First-principles data

Formula  Symmetry  System  Functional  Result  experimental value
TiHfC2  #12  -  r2SCAN  lattice parameter a 10.54 Å; unit cell dimension b 3.183 Å; lattice parameter c 5.504 Å; theoretical density 9.141 g/cm^3; average distance from each atom to its closest neighbor 2.216 Å; β (conventional cell) 99.94 deg  -
CsCl-type NiAl  -  -  PBE  lattice parameter a 2.893 Å; theoretical density 5.876 g/cm^3; average distance from each atom to its closest neighbor 2.505 Å; minimum first-shell coordination distance d_min of Ni 2.505 Å; d_max from Ni to its first coordination shell 2.505 Å  a = 2.865 Å (B2, powder, mechanically alloyed from Ni-40Al-5Nb-5C, coexisting with NbC, probably Ni-rich), density = 5.9 g/cm³ (298 K)
GdKSeTe  #160  -  PBE  lattice parameter a 4.395 Å; lattice parameter c 23.95 Å; theoretical density 5.011 g/cm^3; average distance from each atom to its closest neighbor 3.101 Å; minimum first-shell coordination distance d_min of Gd 2.947 Å; d_max from Gd to its first coordination shell 3.121 Å  -
AgFe5F12  #65  -  PBE+U  lattice parameter a 6.929 Å; unit cell dimension b 6.949 Å; lattice parameter c 9.926 Å  -
MoW3Se8  #25  +4.5% (010) biaxial strain  PBE+D3(BJ)  lattice parameter a 3.428 Å; unit cell dimension b 12.56 Å; lattice parameter c 5.938 Å; theoretical density 8.307 g/cm^3; average distance from each atom to its closest neighbor 2.563 Å; minimum first-shell coordination distance d_min of Mo 2.562 Å  -
SrN2  #139  -  PBE  lattice parameter a 3.850 Å; lattice parameter c 6.302 Å; theoretical density 4.110 g/cm^3; average distance from each atom to its closest neighbor 1.677 Å  a = 3.805, c = 6.296 Å (298 K, powder X-ray diffraction)
VHf3S8  #164  -1% (0001) biaxial strain  rVV10  lattice parameter a 3.562 Å; lattice parameter c 23.25 Å; theoretical density 5.477 g/cm^3; average distance from each atom to its closest neighbor 2.522 Å; minimum first-shell coordination distance d_min of Hf 2.546 Å; d_max from Hf to its first coordination shell 2.547 Å  -
PbZrBa2O6  #123  under an applied pressure of 8 GPa  PBEsol  lattice parameter a 5.878 Å; lattice parameter c 4.177 Å; theoretical density 7.698 g/cm^3; average distance from each atom to its closest neighbor 2.234 Å; average distance from the Pb site to its 6 nearest neighbors 2.107 Å  -